DFT results

Calculations on FeV$_4$TaO$_{12}$ [Cmmm] with PET-OMat-S (machine-learned potential) (remark: not the ground state; without LO-TO splitting) yield a maximum zone-center phonon frequency (no LO-TO splitting) of 824 cm^-1.
With PBE, we obtain for BaMgC$_2$O$_6$ [R-3m] ((10-10)-plane biaxial strain: +1.5%) (remark: without LO-TO splitting) a maximum zone-center phonon frequency (no LO-TO splitting) of 1416 cm^-1.
With r2SCAN, we obtain for lead(II) zirconate (PbZrO$_3$) [Amm2] ((001)-plane biaxial strain: +1.6%) a maximum first-shell bond length around zirconium of 2.212 Å and a strain perpendicular to the (001) plane of -1.435 %.
Calculations on a sheet of SnGe2TeS2Se3 (on the lattice of SnPt2TeS2Se3) with PBE yield a DOS near E$_F$ (about ±0.2 eV) of 0.221 states/eV per atom.
With PET-OMat-S (machine-learned potential), we obtain for In3AlPSb3 [R3m] a ΔH$_f$ of 0.01 eV/atom.
Calculations on wurtzite AlN [P63mc] (-2% uniaxial strain along [0001]) with GLLB-SC yield a calculated minimum direct band gap of 6.234 eV. Experiment gives unstrained AlN (wurtzite, P63mc) a band gap of 6.23 eV.
With PBEsol, we obtain for HfVO4 [Pc] (+1.5% biaxial strain in the (010) plane) a cell parameter a of 4.967 Å, a unit cell dimension b of 4.775 Å, a c-axis length of 5.378 Å, a density ρ of 7.689 g/cm^3, an average distance from each atom to its closest neighbor of 1.906 Å and a shortest Hf–neighbor distance in the first coordination shell of 2.022 Å.
Calculations on antifluorite dimagnesium plumbide (-1.5% uniaxial deformation along [001]) with EAM (force field) (remark: without LO-TO splitting) yield a maximum zone-center phonon frequency (no LO-TO splitting) of 162 cm^-1.
Calculations on Pb$_2$FeNbO$_6$ [P4/mmm] (+1.5% shear deformation between [001] and [100]) with PBEsol yield an average distance from each atom to its closest neighbor of 2.103 Å, a shortest Fe–neighbor distance in the first coordination shell of 1.977 Å and a maximum first-shell bond length around iron of 1.980 Å.
Calculations on YGa$_3$ [Pm-3m] (in the unit cell of YAl$_3$) with rSCAN yield a DOS near E$_F$ (about ±0.2 eV) of 0.417 states/eV per atom.
Calculations on CeRu2Si2 [I4/mmm, #139] (-1.5% biaxial strain parallel to (001)) with RPBE yield a DOS near E$_F$ (about ±0.2 eV) of 1.156 states/eV per atom.
Calculations on MgMnCr$_4$O$_8$ [I-4m2] with r2SCAN yield a magnetic moment per atom of 0.36 Bohr magnetons per atom.
With PBE, we obtain for Li$_2$TaNbO$_6$ [C2] (+0.5% uniaxial deformation along [010]) a mean atomic volume of 12.6 A^3/atom.
Calculations on MnFeCo [I4mm] with PBE yield a mean atomic volume of 10.7 A^3/atom.
Calculations on B1 caesium chloride (-1% uniaxial deformation along [110]) with PET-OMAD-S (machine-learned potential) yield a mean atomic volume of 40.7 A^3/atom. Experimentally, unstrained CsCl (Fm-3m) has a volume of 43.24 Å³/atom (diffraction).
With LDA+SOC, we obtain for beta-NiZn [Pm-3m] a DOS near E$_F$ (about ±0.2 eV) of 0.570 states/eV per atom and a ⟨v$_F$⟩ of 4.605 10⁵ m/s.